HgO<sub>2</sub> (mercuric peroxide) (Pa-3, #205), pressure: 5 GPa; r²SCAN; volume per atom: 13.2 A^3/atom [measured: HgO2 (Pbca) at ambient pressure: volume 14.62 Å³/atom (diffraction)]